Simulation summary

compound  symmetry  case  experimental value  method  remark  computed smallest valence-to-conduction band gap at the same k-point [eV]
ScPtSb  #216  at the lattice parameters of ScNiSb  -  r²SCAN  -  2.063
TaNbO5  Pmm2  +1% biaxial strain in the (100) plane  -  HSE06@PBE  -  4.514
ZrSSe  #156  -  -  HSE06  -  1.979
molybdenum diselenide  -  2D sheet, in-plane strain: +1.5%, biaxial  -  HSE06  -  1.722
CdInGaS4  #16  -  CdInGaS4 (phase not stated): smallest direct gap 2.85 eV (single crystal, 77 K, optical absorption edge)  HSE06  -  2.604
AlB5N6  #155  -  -  PBE0@PBE  -  5.933
silicon carbide  #156  (10-10) plane strained biaxially by +2.4%, remaining dimensions unchanged  unstrained SiC (cubic, F-43m): smallest direct gap 6.0 eV (300 K)  GW (G₀W₀@PBEsol)  -  3.719
cubic spinel zinc indate  -  -1.2% uniaxial strain parallel to [001]  -  HSE06@PBE  -  2.650
InGaSSe  -  sheet, +4.8% uniaxial strain in its plane, at right angles to a shortest lattice vector, other dimensions held  -  HSE06@PBE  -  1.922
zinc-blende gallium arsenide  -  -  band gap 1.42 eV (cubic, direct)  HSE06@PBE  -  0.865
rubidium hydroxide  #11  biaxial ε_∥ = -0.8%, (001) plane  -  B3LYP  -  4.943
w-boron nitride  #186  -  BN (hexagonal (h-BN), P63/mmc): smallest direct gap 6.45 eV (film, doped, 300 K, photocurrent excitation spectroscopy)  B3LYP  -  10.39
Au3AsS3  #160  -  -  HSE06@PBE  -  1.696
ordered GeS0.25Se0.75  #6  +3.6% uniaxial strain parallel to [100]  -  rVV10  -  1.218
ordered Si0.5Ge0.5  #164  -3% uniaxial strain parallel to [0001]  -  GW (G₀W₀@PBE)  doubtful: the step to a band edge, which was taken from another method's bands, may not hold here  0.698
YInN2  C2/m  -  -  GGA-PBEsol  -  0.629
γ-MgH2  Pbcn  -2% biaxial strain in the (001) plane  -  GGA-PBE  -  3.897
cubic CsO4Cl  #216  +1% uniaxial deformation along [110], cell otherwise fixed  -  HSE06@PBE  -  7.189
Zr3TiO8  I-42m  +1.5% biaxial strain in the (001) plane  -  r2SCANh  -  4.700
half-Heusler ZrCoBi  -  -  -  GGA-PBEsol  -  1.725
ordered Hf0.5Ti0.5O2  #119  -  -  GGA-PBEsol  -  2.515
ordered GaTe0.5Se0.5  #160  biaxial ε_∥ = -1%, (0001) plane  GaTe0.5Se0.5 (alloy, monoclinic, C2/m): band gap 1.8 eV (nanostructure, photoluminescence)  HSE06@PBE  -  0.891
cubic hafnium oxide  -  -  HfO2 (monoclinic, P21/c): smallest direct gap 5.61 eV (powder, 300 K, diffuse reflectance)  GW (G₀W₀@PBE)  -  5.204
WSeTe  #156  -  -  PBE+D3(BJ)  -  0.754